r2SCAN+rVV10 run on Al₂CS (space group I-42d, No. 122) finished: volume per atom = 15.1 A^3/atom
DFT (PBEsol) run on V₃₆CrRh₁₇C₁₈ (space group P-6m2, No. 187) finished: volume per atom = 11.1 A^3/atom
r2SCANh run on Ag₈CdZn₁₅Ga₈S₃₂ (space group I-4, No. 82) finished: volume per atom = 20.7 A^3/atom
r2SCAN meta-GGA run on Ho4Ni4Ga16H (space group P1), no spin finished: volume per atom = 16.1 A^3/atom
r2SCAN meta-GGA run on rhombohedral Bi₂Se₃ (space group R-3m, No. 166) finished: volume per atom = 30.3 A^3/atom [expt.: volume = 28.38 Å³/atom (diffraction)]
r2SCAN meta-GGA run on LiPtGa2 (space group Fm-3m) finished: volume per atom = 14.2 A^3/atom [expt.: volume = 13.87 Å³/atom (diffraction)]
HSE06 hybrid DFT run on Zn2GeSe4 (space group I-4) finished: volume per atom = 24.2 A^3/atom
r2SCAN meta-GGA run on Sr₄FePtO₈ (space group Cmmm, No. 65) finished: volume per atom = 13.6 A^3/atom
r2SCAN+U run on Cu₁₆In₇HfO₃₂ (space group C2, No. 5) finished: volume per atom = 10.3 A^3/atom
r2SCAN+rVV10 run on Tl₆Si₂O₇ (space group P-3, No. 147) finished: volume per atom = 20.8 A^3/atom
r2SCAN meta-GGA run on YCoGe (space group Pnma) finished: volume per atom = 17.9 A^3/atom
r2SCAN+rVV10 run on Mg₂ZnO₃ (space group Cmc2₁, No. 36) finished: volume per atom = 11.7 A^3/atom
r2SCAN+rVV10 run on AuCu3-type ThSn₃ finished: volume per atom = 26.3 A^3/atom [expt.: volume = 26.31 Å³/atom (diffraction)]
r2SCAN+rVV10 run on Y₃Cu₉Al₂ (space group Immm, No. 71) finished: volume per atom = 15.8 A^3/atom
r2SCAN+rVV10 run on Ge₂Se₃ (space group P2₁/c, No. 14) finished: volume per atom = 26.4 A^3/atom
HSE06 hybrid DFT run on CdZn₂O₃ (space group Cc, No. 9) finished: volume per atom = 13.2 A^3/atom
r2SCAN meta-GGA run on Fe₂Co₃Al (space group P-3m1, No. 164) finished: volume per atom = 11.4 A^3/atom
r2SCAN meta-GGA run on GaRuO₄ (space group I4₁md, No. 109) finished: volume per atom = 10.3 A^3/atom
r2SCAN+rVV10 run on PbMgF₄ (space group Cmc2₁, No. 36) finished: volume per atom = 13.3 A^3/atom
r2SCAN meta-GGA run on Sr₇Nb₆O₂₁ (space group R-3, No. 148) finished: volume per atom = 13.3 A^3/atom [expt.: volume = 13.20 Å³/atom (diffraction)]
r2SCAN meta-GGA run on LaNb₃O₉ (space group C2/m, No. 12) finished: volume per atom = 14.1 A^3/atom
r2SCAN+D4 run on As2Te2S (space group R-3m) finished: volume per atom = 25.8 A^3/atom
r2SCAN+U run on rhodonite (CaMn₄Si₅O₁₅) finished: volume per atom = 11.8 A^3/atom [expt.: volume = 11.68 Å³/atom (diffraction)]
r2SCAN meta-GGA run on Ba₈CoNb₇O₂₈ (space group Cm, No. 8) finished: volume per atom = 20.1 A^3/atom